As measured, YScO3 (amorphous) has a band gap of 6.0 eV (film). PBEsol gives YScO₃ [R32, No. 155] a calculated energy gap of 4.40 eV.
EAM (force field) predicts that PtPd₂Co [Cm, No. 8] has a bulk elastic modulus of 245 GPa.
PBE0@PBE predicts that In2GaN3 [Cm] has a calculated minimum direct energy gap of 1.746 eV.
PBE gives ZnCdMgO₃ [P3m1, No. 156] (uniaxially strained by +0.75% along [1-100]) a unit cell dimension a of 3.153 Å, a lattice constant c of 7.782 Å, a crystallographic density D_x of 6.233 g/cm³, an average nearest-neighbor distance ⟨d_NN⟩ of 2.189 Å, a smallest first-neighbour distance of magnesium of 2.147 Å and a distance from Mg to its farthest first-shell neighbor of 2.174 Å.
Experimentally, unstrained TiO2 (rutile, P42/mnm) has a highest zone-centre phonon of 826 cm⁻¹ (B2g, highest Raman-active mode). MACE-MPA-0 (machine-learned potential) predicts that rutile TiO2 [P42/mnm] (-2% uniaxial strain along [001]) (remark: without LO-TO splitting) has a top zone-centre optical mode of 761 cm^-1.
PBEsol gives ordered Hf₀.₅Zr₀.₅O₂ [P-4m2, No. 115] (under 16 GPa pressure) a min. optical phonon freq. at Γ (imag. as negative) of 140.2 cm^-1.
r²SCAN+D4 gives ordered Ga₀.₇₅Al₀.₂₅As₀.₇₅P₀.₂₅ [Amm2, No. 38] a calculated energy gap of 1.45 eV.
PBE gives LaLi [Pm-3m] (on the lattice of LaMg) a mean density of states in a window of roughly ±0.2 eV centred on E_F of 1.689 states/eV per atom and a ⟨v_F⟩ of 3.294 10⁵ m/s.
RPBE predicts that WZrO₅ [I4mm, No. 107] has a calculated energy gap of 1.53 eV.
PBE+D3(BJ) predicts that ordered GaSe₀.₈₇₅S₀.₁₂₅ [P3m1, No. 156] (under 1.5 GPa pressure) has a change in cell volume of -4.212 %.
LDA gives PtNi3SiGe3 [Pm] a volume per atom of 13.4 A^3/atom.
PBEsol predicts that Sn₂AuFe₉ [Cmmm, No. 65] has an E_form of 0.08 eV atom⁻¹.
PBEsol gives Ga₂InN₃ [P3m1, No. 156] a calculated energy gap of 0.43 eV.
PET-OMat-S (machine-learned potential) gives Sc₂GeSiO₇ [Cm, No. 8] ((001) biaxial strain, ε_∥ = +1.6%, ε_⊥ = 0) an energy relative to the unstrained structure of 5.953 meV/atom and an average in-plane stress (tensile positive) of 4.706 GPa.
MACE-MPA-0 (machine-learned potential) gives rock-salt magnesium sulfide an aggregate compressional wave velocity V_P of 7.293 km/s, a polycrystalline transverse sound velocity of 4.322 km/s and an elastic Debye temperature θ_D of 546.5 K.
PET-OMat-S (machine-learned potential) predicts that NiZn4 [Im-3m] has a bulk elastic modulus of 69 GPa.
In the lab, unstrained In2Na2GeS6 (Cc) shows a band gap of 3.17 eV (powder, 298 K, UV-vis diffuse reflectance). PBEsol+D3(BJ) predicts that In₂Na₂GeS₆ [Cc, No. 9] (uniaxially strained by -1.6% along [001]) has a calculated energy gap of 2.22 eV.
PET-OMat-S (machine-learned potential) gives ordered InP₀.₂₅As₀.₂₅Sb₀.₅ [I-4, No. 82] an arithmetic mean of the Voigt and Reuss shear moduli of 22.88 GPa, a Hill Young's modulus E_H of 58.37 GPa, an elastic tensor component C11 of 63.61 GPa, an elastic tensor component C12 of 33.42 GPa, an elastic tensor component C13 of 33.63 GPa and an elastic tensor component C33 of 61.51 GPa.
Stillinger-Weber (force field) gives ordered Cd₀.₅Zn₀.₅Se₀.₅Te₀.₅ [P3m1, No. 156] (uniaxially strained by -3% along [1-100]) a volume per atom of 27.7 A^3/atom.
PBE gives Li3Sb [Fm-3m] an arithmetic mean of the Voigt and Reuss shear moduli of 25.98 GPa, a Hill Young's modulus E_H of 61.64 GPa, an elastic tensor component C11 of 46.33 GPa, an elastic tensor component C12 of 25.97 GPa and an elastic tensor component C44 of 47.68 GPa.
PBEsol predicts that Sn₄Cu [I4/mmm, No. 139] has a volume per atom of 23.4 A^3/atom.
Measurements on SrRuO3 (perovskite, Pnma) at ambient pressure find an ordered moment of 1.4 μB (for Ru, neutron diffraction). HSE06 predicts that cubic perovskite SRO (under 12 GPa pressure) (remark: not the ground state) has a largest single-site spin moment (m_max) of 1.375 Bohr magnetons.
PBE predicts that a sheet of ordered Sn₀.₅Ge₀.₅Se (remark: doubtful: the k-points may have missed a band edge, or a crossing of bands) has an ionization energy of 4.77 eV.
PBE gives HfCo₂Si₂ [I4/mmm, No. 139] a volume per atom of 13.3 A^3/atom.